FeVO$_3$(OH) in No. 9; r2SCAN+U; volume 9 Å³/atom
sodium thiophosphate in No. 217; DFT-r2SCAN; volume 21 Å³/atom [lab value: Na3PS4 (P-421c): volume = 21.44 Å³/atom (300 K, diffraction)]
Na3Mn2FeSb3 in Cmme; DFT-r2SCAN; volume 24 Å³/atom
AgBiF7 in Imma; r2SCAN+rVV10; volume 17 Å³/atom
LaMg$_2$Ag in No. 216; DFT-r2SCAN; volume 25 Å³/atom
EuIr$_2$Ga$_2$ in No. 139; DFT-r2SCAN; volume 19 Å³/atom
magnesium iron hydride in No. 225; DFT-PBE; volume 7 Å³/atom [lab value: volume = 7.38 Å³/atom (diffraction)]
lithium sodium sulfate in No. 82; DFT-HSE06; volume 13 Å³/atom [lab value: NaLiSO4 (P31c): volume = 11.83 Å³/atom (296 K, diffraction)]
HP3-silicon disulfide; HSE06+D3; volume 21 Å³/atom [lab value: volume = 21.34 Å³/atom (diffraction)]
Cs2NaGdCl6 in Fm-3m; DFT-PBE; volume 33 Å³/atom
lanthanum aluminum germanide in No. 63; DFT-r2SCAN; volume 23 Å³/atom [lab value: LaAlGe (I41md): volume = 23.23 Å³/atom (diffraction)]
vanadium pentoxide in No. 12; DFT-r2SCAN; volume 14 Å³/atom [lab value: volume = 12.42 Å³/atom (diffraction)]
ThMnCuGe2 in P42/mmc; DFT-PBE; volume 18 Å³/atom
Ca$_2$ScInS$_4$ in No. 65; r2SCAN+rVV10; volume 23 Å³/atom
Li2VIO7 in P-1; r2SCAN+U; volume 11 Å³/atom
LiMnVI$_6$ in No. 149; r2SCAN+U+rVV10; volume 33 Å³/atom
Hf5Zr4C in P63/mmc, no spin; DFT-r2SCAN; volume 21 Å³/atom
ZrTa$_8$S in No. 129; DFT-PBE; volume 19 Å³/atom
Ni$_3$PtO$_6$ in No. 146; DFT-r2SCAN; volume 10 Å³/atom
Cs$_2$AgBr$_4$ in No. 139; r2SCAN+rVV10; volume 36 Å³/atom
ordered GeSe$_{0.5}$S$_{1.5}$ in No. 7; DFT-r2SCAN; volume 25 Å³/atom
orthorhombic lithium magnesium nitride; DFT-HSE06; volume 10 Å³/atom
USbS in No. 139; DFT-PBE; volume 23 Å³/atom
rock-salt LuBi in Fm-3m; DFT-PBE; volume 30 Å³/atom